Simulation summary

ZrIr (space group Cmcm) by PBEsol (remark: not checked against measurements) → ballistic-limit conductance per cross-sectional area, current crossing the (001) plane 0.374 ×10¹⁵ S/m², ballistic-limit conductance per cross-sectional area, current crossing the (100) plane 0.625 ×10¹⁵ S/m², ballistic-limit conductance per cross-sectional area, current crossing the (010) plane 0.236 ×10¹⁵ S/m², ballistic-limit conductance per cross-sectional area, current crossing the (110) plane 0.618 ×10¹⁵ S/m², ballistic-limit conductance per cross-sectional area, current crossing the (101) plane 0.567 ×10¹⁵ S/m², ballistic-limit conductance per cross-sectional area, current crossing the (011) plane 0.368 ×10¹⁵ S/m²
freestanding (101)-oriented tetragonal HfO2 (P42/nmc) thin film with a thickness of 6 cation layers, indexing cell 3.6 Å × 3.6 Å × 5.2 Å, H2O uptake of 2 per 45 Å² per side by r²SCAN+rVV10 (remark: not checked against measurements; sensitive to the arrangement of H) → percent change in the distance between cation planes 1 and 2 with respect to the bulk (counting from the side with the higher vacuum level) 0.9 %, percent change in the distance between cation planes 2 and 3 with respect to the bulk (counting from the side with the higher vacuum level) 0.4 %, percent change in the distance between cation planes 3 and 4 with respect to the bulk (counting from the side with the higher vacuum level) 0.2 %, percent change in the distance between cation planes 4 and 5 with respect to the bulk (counting from the side with the higher vacuum level) 0.3 %, percent change in the distance between cation planes 5 and 6 with respect to the bulk (counting from the side with the higher vacuum level) 0.8 %
gaseous Ir(NH2)2, name: diamidoiridium by ωB97M-V//ωB97X-D3(BJ) (remark: not checked against measurements) → vertical IP 8.19 eV, vertical electron affinity 0.96 eV, EA (adiabatic) 1.08 eV, first VDE of the corresponding monoanion 1.04 eV
diffusion of the interstitial H along the Σ5 (001) twist grain boundary in diamond-cubic Si, charge 0 by HSE06 (remark: not checked against measurements) → change in defect formation energy on segregation from bulk Si (negative values favour segregation) -0.72 eV
V_O with added H near the a-Al2O3/a-InGaZnO4 interface, a-Al2O3 side of interface 2, d = 0.4 Å by HSE06 (remark: one site in one model; includes a wider rearrangement of the stack; an unsure charge correction; a lower structure may be missing; the passivant doesn't stay bonded at the defect; not checked against measurements) → binding energy of H relative to a free H atom (positive if bound), charge state +2 before and after binding 1.76 eV, binding energy of H relative to a free H atom (positive if bound), Fermi level at the VBM of amorphous InGaZnO4 6.00 eV, detachment energy of hydrogen as a free atom when the Fermi level lies at midgap of amorphous InGaZnO4 4.68 eV, H binding energy with EF at the conduction band edge of a-InGaZnO4 (free-atom reference, positive = bound) 3.37 eV
gas-phase dissociative electron attachment e⁻ + MgCl(OEt) → MgCl⁻ + OEt by CCSD(T)//ωB97X-D3(BJ) (remark: not checked against measurements; a structure keeps a stray imaginary mode) → thermodynamic energy threshold E_thr at 0 K 2.57 eV
amorphous-phase Al2O3, reaction Al-O + HF → Al-F + H-O of one molecule with one Al-O bond, min. found across such bonds by r²SCAN on r²SCAN+rVV10 geometries (remark: the same calculation in r2SCAN+rVV10 missed its lab check on reaction energies; a learned potential made the glass; the search is unsure in glasses with a metal; the attacked bond doesn't fully break) → ΔE_rxn (vs. free molecule + empty glass, negative = favourable) -1.38 eV
AlN (aluminum nitride), antisite Al on the N sublattice (AlN), charge -1, spin 1/2, about Cs symmetry, nucleus: N with 4 Al at 1.85 to 1.93 Å, 3.33 Å from the atom with the most spin, mean of 2 alike by r²SCAN on HSE06 geometries → Voronoi spin population of the atom 0.013 electrons
the reaction SiHCl3* → SiCl3* + H* on Si-terminated NbSi2(10-12) by rev-vdW-DF2 (remark: the saddle is mainly another motion than the bond's breaking) → silicon-hydrogen distance in the activated complex (bond being broken) 1.55 Å, abs(ν_imag) at the TS, rigid slab 85 cm⁻¹, Q_ads^TS (Bader, net) -0.19 e, ZPE correction to the forward barrier -0.04 eV
splitting of Si(CH3)2(OH)–OH (a cluster mimicking low-k organosilica) at the Si–O bond by HF under aqueous conditions, 3 added explicit waters, c(etchant) = 1 mol/L, along the associative path by r²SCAN-D4/SMD//B3LYP-D4 (remark: this method missed its lab check) → Gibbs free energy of association of the separated reactants into the reactant complex at 25 °C 14.3 kJ mol⁻¹, G_rel of the 1st TS (Si–F formation with 3-fold H transfer, 25 °C, separated reactants as reference) 77.3 kJ mol⁻¹, free energy of the adduct intermediate relative to the isolated reactants at 25 °C 75.9 kJ mol⁻¹, Gibbs free energy of the product complex relative to the separated reactants at 25 °C -7.0 kJ mol⁻¹
gas-phase ion-pair dissociation e⁻ + TaF3 → TaF2⁺ + F⁻ + e⁻ by PBE0-D3(BJ)//ωB97X-D3(BJ) (remark: not checked against measurements) → thermodynamic energy threshold E_thr at 0 K 11.20 eV
the reaction CH2C(C)C(CH2)CH2* → CH2C(C)C(CH)CH2* + H* on Ru(10-15) by rev-vdW-DF2 → carbon-hydrogen distance in the activated complex (bond being broken) 1.58 Å, abs(ν_imag) at the TS, rigid slab 839 cm⁻¹, Q_ads^TS (Bader, net) -1.25 e, ZPE correction to the forward barrier -0.20 eV
the gas-phase dissociation GaMe2(OH2) → GaMe2 + H2O by PBE0-D3(BJ)//ωB97X-D3(BJ) (remark: not checked against measurements) → bond dissociation energy (BDE) at 0 K 0.28 eV
gas-phase oxidative addition Ir(C2H4)(acac) + Si2H6 → Ir(C2H4)(SiH3)2(acac), acac: acetylacetonate by ωB97X-D3(BJ) → Ir partial charge in the first reactant (Hirshfeld scheme) 0.18 e, length of the reacting Si–Si bond in the second reactant 2.33 Å, Si-Si Mayer bond order (reacting bond, second reactant) 0.95, partial atomic charge (Hirshfeld) on the reacting silicon of the second reactant 0.2 e
AlCl3/Cu(111) by r²SCAN+rVV10//rev-vdW-DF2 (remark: the same calculation in rev-vdW-DF2 missed its lab check on binding energies) → Gibbs adsorption energy within the harmonic approximation at 200 °C and 10 Pa -0.49 eV, Gibbs adsorption energy within the harmonic approximation at 300 °C and 10 Pa -0.26 eV, Gibbs adsorption energy within the harmonic approximation at 400 °C and 10 Pa -0.03 eV
gas-phase dissociation GeMe3Cl → GeMe3 + Cl by CCSD(T)//ωB97X-D3(BJ) (remark: not checked against measurements) → bond dissociation energy (BDE) at 0 K 4.50 eV
reaction Pt(Cp)* + H* → Pt* + CpH* on Si-terminated PtSi(011) (axes b < a < c) by RPBE//rev-vdW-DF2 (remark: this method puts whole depositions too far uphill) → surface reaction energy ΔE, each adsorbate in its own cell 0.09 eV
Pt3Bi2S2 (space group I213) by r²SCAN → cell parameter a 8.495 Å [measured: a = 8.411 Å (diffraction)]
polar orthorhombic (Pca21) ZrO2 with Ga on 6.25% of the cation sites and compensating vacancies on 1.56% of the O sites, (001) film at +1% biaxial strain, one quasi-random Zr30Ga2O63 cell by r²SCAN+rVV10 → cell volume normalised by the number of cation sites 34.21 Å3, average anion off-centring along the polar direction, relative to the fluorite sites 0.227 Å, σ∥ (mean in-plane stress, tensile positive) 3.9 GPa
the reaction 2 NiCp(NO)(g) + 10 Al(CH3)2Cl(g) → Ni2Al3(s) + 2 AlCp(g) + 5 Al(CH3)Cl2(g) + 2 HCN(g) + 2 CO(g) + 5 H2(g) + 11 CH3(g) by rev-vdW-DF2 (remark: this method missed its lab check, putting depositions too far uphill) → electronic energy of reaction 21.81 eV, ΔrG at 200 °C, pi = 1 bar for every gas 10.93 eV, ΔrG at 300 °C, pi = 1 bar for every gas 9.09 eV, ΔrG at 400 °C, pi = 1 bar for every gas 7.25 eV
Ag (space group Fm-3m), Be on Ag's site at the top of the slip by 1/6[11-2] on (111) by r²SCAN (remark: not checked against measurements) → ΔE_seg (site adjacent to the fault plane, nearest position, negative = segregation favored) -0.021 eV, change in fault energy per 1% of sites, estimated for a dilute random solid solution -1.4 mJ/m²
gas-phase reaction cyclo[C(C(CH2)(CH3))CHCHC(CH3)CHCH] → cyclo[C(C(CH2)(CH3))CHCHC(CH2)CHCH] + H by a collision-limit estimate on CCSD(T)//PBE0-D3(BJ) with Lindemann falloff (remark: not checked against measurements) → upper-limit log10 k (k in s⁻¹) at 300 °C with 100 Pa of N2 as bath gas -17.7
substrate-free Hf0.5Zr0.5O2 film 6 cation layers thick, cut parallel to the (100) plane of the non-polar Pbcn crystal, indexing cell: 4.9 × 5.7 × 5.2 Å, cation order: alternating Hf/Zr planes, H2O coverage: 2 per 30 Å² cell on each face by LDA on r²SCAN+rVV10 geometries (remark: not checked against measurements; sensitive to the arrangement of H) → magnitude of the vacuum potential step across the slab 0.00 eV
Rh (space group Fm-3m), carbon interstitial at the 60-degree dislocation with a 1/2⟨110⟩ Burgers vector, b = 1/2⟨110⟩, line direction ⟨110⟩, slip plane (111), defect spacing of 8.0 Å along the line by PBEsol (remark: the same calculation in r2SCAN missed its lab check in other metals) → binding energy to the dislocation (positive = attractive) 0.74 eV